compound & symmetry & system & theory & remark & theoretical smallest direct gap [eV] & measured \\
\hline
PbSnSeTe & Pmn2$_{1}$, No. 31 & at 6 gigapascals & GW (G₀W₀@PBE) & doubtful: the gap is so narrow that the bands may be crossed or inverted & 0.558 & - \\
PbZrO$_{3}$ (lead zirconate) & P4mm, No. 99 & with the lattice vectors of PbTiO$_{3}$ & GLLB-SC & - & 4.401 & - \\
PdNa$_{2}$C$_{2}$ & P$\bar{3}$m1, No. 164 & (0001)-plane biaxial strain: +1.2% & GLLB-SC & - & 2.311 & unstrained PdNa2C2 (P-3m1): smallest direct gap 2.09 eV (powder, diffuse reflectance) \\
SnC$_{3}$O$_{8}$ & C2/m, No. 12 & - & r2SCAN & - & 1.089 & - \\
Al$_{2}$GaSbAs$_{2}$ & P3m1, No. 156 & - & HSE06 & - & 0.559 & - \\
RbPbI2Br & P4/mmm & - & PBE0@PBE & - & 2.737 & - \\
Si2GeSn & Pmm2 & - & PBE0 & doubtful: the step to a band edge, which was taken from another method's bands, may not hold here & 1.525 & - \\
Na$_{2}$HCl & R$\bar{3}$m, No. 166 & (0001)-plane biaxial strain: +1% & HSE06@PBE & - & 5.120 & - \\
GaY$_{2}$N$_{3}$ & P3m1, No. 156 & - & HSE06 & - & 2.464 & - \\
Nb$_{2}$LiNaO$_{6}$ & R3, No. 146 & - & rSCAN & - & 3.592 & - \\
TiHf$_{3}$O$_{8}$ & P$\bar{4}$m2, No. 115 & at 4 gigapascals & PBE0 & - & 4.523 & - \\
GeSiO$_{4}$ & P321, No. 150 & (0001)-plane biaxial strain: -1% & r2SCAN & - & 4.670 & - \\
alpha-sodium molybdate & - & (111)-plane biaxial strain: -1.5% & PBE0@PBE & - & 6.950 & unstrained Na2MoO4 (Fd-3m): optical gap 4.57 eV (absorption edge from [F(R)hv]^2 plot, UV-Vis diffuse reflectance) \\
γ-copper(I) iodide & F$\bar{4}$3m, No. 216 & (111)-plane biaxial strain: -2.25% & GW (G₀W₀@PBEsol) & - & 2.171 & unstrained CuI (F-43m): band gap 2.95 eV \\
Ti$_{2}$ZrHfO$_{8}$ & I$\bar{4}$m2, No. 119 & - & PBEsol & - & 3.528 & - \\
InSc$_{2}$N$_{3}$ & Immm, No. 71 & - & HSE06 & - & 2.843 & - \\
cristobalite-type boron arsenate & - & - & rSCAN & - & 5.851 & - \\
ZrSe$_{2}$ (zirconium diselenide) & P4$_{2}$/nmc, No. 137 & - & PBE & - & 0.536 & ZrSe2 (P-3m1): smallest direct gap 1.61 eV \\
MgCdF$_{4}$ & Cmmm, No. 65 & - & GW (G₀W₀@PBE) & - & 7.870 & - \\
LaScO$_{3}$ (lanthanum scandate) & P3m1, No. 156 & at 4.5 gigapascals & GW (G₀W₀@PBE) & - & 5.692 & LaScO3 (Pnma) at ambient pressure: band gap 6.0 eV (onset of optical conductivity) \\
KAlSiO4 & P31c & - & HSE06@PBE & - & 6.322 & - \\
Ga$_{2}$HgCa$_{2}$O$_{6}$ & R$\bar{3}$m, No. 166 & - & PBEsol & - & 0.627 & - \\
Ge$_{2}$Si & Cmcm, No. 63 & - & PBEsol & doubtful: the gap is so narrow that the bands may be crossed or inverted & 0.042 & - \\
SnGeO$_{2}$ & Cmc2$_{1}$, No. 36 & at 2 gigapascals & rev-vdW-DF2 & - & 1.983 & - \\